DFT results

* alpha-zinc phosphide in P4₂/nmc, tetragonal, at 15 GPa: HSE06 hybrid DFT computed band gap 1.09 eV; vs experiment: Zn3P2 (P42/nmc) at ambient pressure: band gap 1.5 eV (300 K, direct)
* CdI2 in R-3m: evGW@r2SCAN computed band gap 3.96 eV; vs experiment: CdI2 (phase not stated): band gap 3.5 eV
* SrPtAl in P213, on the lattice of SrPtGa: vdW-DF-cx computed band gap 0.00 eV
* alpha-bismuth(III) telluride, [0001] axis strained uniaxially by +0.8%: HSE06+D3 computed band gap 0.87 eV; vs experiment: unstrained Bi2Te3 (rhombohedral tetradymite, R-3m): band gap 0.13 eV (earlier experiments)
* ordered Hf₀.₅Ti₀.₅Au in C2/m, monoclinic, [100] axis strained uniaxially by +1.2%: HISS computed band gap 0.00 eV
* ordered GeSe₀.₇₅Te₀.₂₅ in Pm, monoclinic: HSE06 hybrid DFT computed band gap 0.86 eV
* SnClI in Pnma, orthorhombic: HSE06@PBE computed band gap 3.12 eV
* Mg3Hg3Se4Te2 in P3m1, at 2 GPa: WC computed band gap 0.00 eV
* CrVO4-type indium vanadate, under biaxial strain of +3% in the (001) plane, other dimensions fixed: HSE06 hybrid DFT computed band gap 4.57 eV
* ordered Ge₀.₅₆₂₅Si₀.₄₃₇₅ in P3m1, trigonal: LAK computed band gap 0.85 eV
* Sr₃PbH₂ in Cmcm, orthorhombic, at the lattice parameters of Ca₃PbH₂: HSE06 hybrid DFT computed band gap 0.58 eV
* Zr₄PSe₅ in C2/m, monoclinic: HSE06 hybrid DFT computed band gap 0.00 eV
* C14H4Se12 in P-1: r2SCAN+D3(BJ) computed band gap 0.96 eV
* Tl2GeBr3Cl2I in Cm: HSE06 hybrid DFT computed band gap 1.46 eV
* Ni₃GeSi₂ in Pmm2, orthorhombic, shear strain of +6.75% between the [001] and [100] directions: DFT-LDA computed band gap 0.00 eV
* PtAg₃ in Pm-3m, cubic, at 8 GPa: HSE06 hybrid DFT computed band gap 0.00 eV
* NaZnPbSb in F-43m, cubic: LAK (remark: doubtful: so small a gap may close between the k-points) computed band gap 0.09 eV
* C₁₄H₆Mn₂O₆ in P-1, triclinic, at 6 GPa: HLE17 computed band gap 2.74 eV
* Mg6MnAs2 in P3: PBEsol+DMFT computed band gap 0.00 eV
* Sr₂UCu₂S₅ in C2/m, monoclinic: HSE06 hybrid DFT computed band gap 1.51 eV
* SnAl₂O₄ in Cmcm, orthorhombic: evGW0@r2SCAN computed band gap 3.07 eV
* C₁₀H₁₀AuN₂S₈ in P-1, triclinic: HSE06+D3(BJ) computed band gap 0.40 eV
* Cu₂SnTe₃ in Imm2, orthorhombic, at 3 GPa: DFT (PBEsol) computed band gap 0.00 eV
* MgLa₃N in Pmmm, orthorhombic, biaxially strained by -3% in the (010) plane: HSE06 hybrid DFT computed band gap 0.00 eV